Computed values

tetragonal MgPt intermetallic in P4/mmm by PBEsol (remark: without LO-TO splitting) → top zone-centre optical mode 276 cm⁻¹
InAlSb2 in R3m by HSE06 (remark: without LO-TO splitting) → top zone-centre optical mode 323 cm⁻¹
Ni2Au in I4/mmm by PBEsol (remark: without LO-TO splitting) → top zone-centre optical mode 247 cm⁻¹
rhombohedral indium gallium aluminum oxide InGaAl₂O₆ in R-3, +0.5% uniaxial strain parallel to [0001] by PBEsol (remark: without LO-TO splitting) → top zone-centre optical mode 683 cm⁻¹
tetragonal AuCuHgSnS₄ in I-4 by PBEsol (remark: without LO-TO splitting) → top zone-centre optical mode 320 cm⁻¹
orthorhombic Al₃N₂P in Imm2, ε_biax = -0.8% in the (001) plane by PBEsol (remark: without LO-TO splitting) → top zone-centre optical mode 655 cm⁻¹
MgHg5Se4Te2 in P31m by PBEsol (remark: without LO-TO splitting) → top zone-centre optical mode 250 cm⁻¹
chalcopyrite ZnGeAs2 in I-42d by HSE06 (remark: without LO-TO splitting) → top zone-centre optical mode 279 cm⁻¹ [lab value: highest zone-centre phonon = 276 cm⁻¹ (room-temperature micro-Raman)]
half-Heusler MnCoTe, +1.5% uniaxial strain parallel to [111] by r2SCAN (remark: without LO-TO splitting) → top zone-centre optical mode 240 cm⁻¹
orthorhombic Cs₂P₂SO₅ in Imm2, ε_biax = +1% in the (001) plane by PBEsol (remark: without LO-TO splitting) → top zone-centre optical mode 1221 cm⁻¹
tetragonal Zr₂AgAl intermetallic in P4/mmm, +1.5% uniaxial strain parallel to [110] by PET-OMAD-S (machine-learned potential) (remark: without LO-TO splitting) → top zone-centre optical mode 312 cm⁻¹
cubic TiNiCuAl intermetallic in F-43m, under 12 GPa by PET-OMAD-S (machine-learned potential) (remark: without LO-TO splitting) → top zone-centre optical mode 344 cm⁻¹
monoclinic barium strontium calcium sulfide Ba₂SrCaS₄ in P2/m by PBEsol (remark: without LO-TO splitting) → top zone-centre optical mode 247 cm⁻¹
monoclinic Cu₂ZrSTe₂ in C2/m by r2SCAN (remark: without LO-TO splitting) → top zone-centre optical mode 307 cm⁻¹
double perovskite Ca₃WO₆ by PET-OMat-S (machine-learned potential) (remark: without LO-TO splitting) → top zone-centre optical mode 770 cm⁻¹ [lab value: highest zone-centre phonon = 811 cm⁻¹ (powder, Raman)]
trigonal CoNi₃Pd₂ intermetallic in P3m1 by PBEsol (remark: without LO-TO splitting) → top zone-centre optical mode 295 cm⁻¹